DFT results

* monoclinic gold aluminum tin selenide AuAlSnSe₄ (space group #5), I-4 order: r2SCAN meta-GGA optical absorption threshold at 10 per micron 1.546 eV, reflectance at 589 nm 24.31 %, n at 589 nm 2.776, extinction coefficient k at 589 nm 0.642, n at 193 nm 2.040, extinction coefficient k at 193 nm 1.763
* cubic N (elemental nitrogen) (space group #205): DFT-LDA optical absorption threshold at 10 per micron 7.983 eV, reflectance at 589 nm 4.073 %, n at 589 nm 1.506, extinction coefficient k at 589 nm 0.000, n at 193 nm 1.704, extinction coefficient k at 193 nm 0.000; vs expt.: N2 (Pa-3): refractive index 1.22 (film, at 632.8 nm, 20 K)
* orthorhombic PdGeS (space group #29), +0.75% biaxial strain in the (010) plane: DFT (PBEsol) optical absorption threshold at 10 per micron 0.890 eV, reflectance at 589 nm 55.83 %, n at 589 nm 4.732, extinction coefficient k at 589 nm 3.162, n at 193 nm 1.428, extinction coefficient k at 193 nm 1.736
* chalcopyrite magnesium germanium diphosphide, +3% biaxial strain in the (001) plane: HSE06 hybrid DFT optical absorption threshold at 10 per micron 2.970 eV, reflectance at 589 nm 26.22 %, n at 589 nm 3.099, extinction coefficient k at 589 nm 0.000, n at 193 nm 2.080, extinction coefficient k at 193 nm 2.556
* YLuH2O2S2 (space group Pm), +2.4% biaxial strain in the (001) plane, other dimensions held: DFT (PBEsol) optical absorption threshold at 10 per micron 3.525 eV, reflectance at 589 nm 18.36 %, n at 589 nm 2.500, extinction coefficient k at 589 nm 0.000, n at 193 nm 2.119, extinction coefficient k at 193 nm 1.473
* monoclinic AgNbO₃ (silver metaniobate) (space group #12): TM optical absorption threshold at 10 per micron 2.872 eV, reflectance at 589 nm 21.73 %, n at 589 nm 2.746, extinction coefficient k at 589 nm 0.004, n at 193 nm 2.168, extinction coefficient k at 193 nm 1.125
* orthorhombic Ti₃Ni₃GeSi₂ (space group #44): r2SCAN meta-GGA optical absorption threshold at 10 per micron 1.594 eV, reflectance at 589 nm 53.92 %, n at 589 nm 5.167, extinction coefficient k at 589 nm 2.611, n at 193 nm 1.643, extinction coefficient k at 193 nm 2.315
* KSc2NbO6 (space group R3): TASK optical absorption threshold at 10 per micron 4.738 eV, reflectance at 589 nm 11.51 %, n at 589 nm 2.027, extinction coefficient k at 589 nm 0.000, n at 193 nm 2.439, extinction coefficient k at 193 nm 0.941
* hexagonal BaMgNH (space group #186): HSE06 hybrid DFT optical absorption threshold at 10 per micron 3.059 eV, reflectance at 589 nm 18.33 %, n at 589 nm 2.497, extinction coefficient k at 589 nm 0.000, n at 193 nm 1.821, extinction coefficient k at 193 nm 1.246
* α-PbO2-type tin(IV) oxide (space group #60), -1.5% biaxial strain in the (100) plane: SCAN optical absorption threshold at 10 per micron 4.180 eV, reflectance at 589 nm 12.53 %, n at 589 nm 2.096, extinction coefficient k at 589 nm 0.005, n at 193 nm 2.265, extinction coefficient k at 193 nm 0.541; vs expt.: unstrained SnO2 (rutile, P42/mnm): refractive index 2.006
* Sn2SSeTe2 (space group P2): DFT (PBEsol) optical absorption threshold at 10 per micron 0.979 eV, reflectance at 589 nm 52.49 %, n at 589 nm 2.942, extinction coefficient k at 589 nm 3.038, n at 193 nm 1.304, extinction coefficient k at 193 nm 1.866
* tetragonal strontium calcium tin oxide SrCaSn₂O₆ (space group #123): DD-PBE0 optical absorption threshold at 10 per micron 5.881 eV, reflectance at 589 nm 8.824 %, n at 589 nm 1.845, extinction coefficient k at 589 nm 0.000, n at 193 nm 2.120, extinction coefficient k at 193 nm 0.186